First-principles data

orthorhombic SnTi$_4$MnO$_{12}$ (Cmmm) | r²SCAN+U | mass per unit volume: 4.88 g cm⁻³ | ΔE vs. competing phases: 34 meV atom⁻¹
monoclinic Hf$_9$Ca$_2$P$_{12}$ (C2/m) | r2SCAN | atomic volume: 20.0 Å³ per atom
hexagonal W$_3$Mg$_2$O$_8$ (P6$_3$mc) | derived from HSE06, and from the study of doping limits (r²SCAN, against HSE06's band edges) | energy difference between the n-type and p-type doping limits: 2.74 eV
4H-SiC | r²SCAN+rVV10 | atomic volume: 10.3 Å³ per atom [experimental value: SiC (R3m): volume = 10.33 Å³/atom (diffraction)]
Ni3GaSi5 (Imm2) | PBEsol | mass per unit volume: 5.42 g cm⁻³ | ΔE vs. competing phases: -7 meV atom⁻¹ | density of states at the Fermi energy: 0.22 per eV per atom
CaSi2 (P63/mmc), face: (0 0 1) | a learned potential, on slabs that it relaxed and DFT didn't | average surface energy of the equilibrium crystal shape from slabs relaxed with a machine-learned potential rather than DFT: 0.63 J/m2 | percentage area of the dominant form in the equilibrium habit, from slabs optimised with a machine-learned interatomic potential and not DFT: 80 % | flatness of the Wulff polyhedron based on surface slabs relaxed only with a machine-learned force field: 1 | equilibrium morphology elongation (slabs optimised with an ML potential, not with DFT): 1.13 | Wulff shape sphericity (MLIP-relaxed slabs, no DFT relaxation): 0.93 | A({001})/A$_{total}$ in the Wulff construction (slabs relaxed by MLIP only, not DFT): 0.00 %
HfZr4Ge3 (I4/mcm) | r2SCAN | net magnetization: 0.00 μB per atom
monoclinic LiBiO$_4$H$_2$ (C2/m) | r²SCAN+D4 | mass per unit volume: 5.64 g cm⁻³ | ΔE vs. competing phases: 24 meV atom⁻¹